crystal & symmetry & theory & volume [Å^3/atom] & experiment \\
\hline
monoclinic In2Ga4As3P3 & Cm & SevenNet-l3i5 (machine-learned potential) & 24.0 & - \\
trigonal Ni2In3 & P-3m1 & LDA & 16.8 & volume 17.65 Å³/atom (diffraction) \\
trigonal Cd12S9TeSe2 & P31m & Stillinger-Weber (force field) & 26.0 & - \\
alpha-bismuth triselenide & - & rev-vdW-DF2 & 29.0 & volume 28.38 Å³/atom (diffraction) \\
tetragonal zircon bismuth orthovanadate & I4_1/amd & PBE & 14.8 & volume 14.63 Å³/atom (diffraction) \\
rhombohedral Hf3SiO8 & R-3 & PBEsol & 10.3 & - \\
antifluorite Li2S & Fm-3m & MACE-MPA-0+D3(BJ) (machine-learned potential) & 14.6 & volume 15.62 Å³/atom (diffraction) \\
tetragonal HfWTe8 & P422 & MACE-MPA-0 (machine-learned potential) & 30.1 & - \\
SnCSi10 & Pm & PBE & 19.4 & - \\
KNi2In9 & P6/mmm & MACE-MPA-0 (machine-learned potential) & 24.9 & volume 23.64 Å³/atom (293 K, diffraction) \\
rhombohedral BeGePAs & R3m & PET-OMat-S (machine-learned potential) & 18.9 & - \\
cubic Li2NaPb & Fm-3m & PET-OMat-S (machine-learned potential) & 21.7 & - \\
trigonal Zn6P3Br2Cl & P31m & LDA & 21.8 & - \\
hexagonal ScOs2 & P6_3/mmc & PET-OMat-S (machine-learned potential) & 16.8 & - \\
CoPt2Si6 & Immm & PW91 & 15.2 & - \\
cubic lanthanum monoxide (LaO) & F-43m & PBE & 22.9 & - \\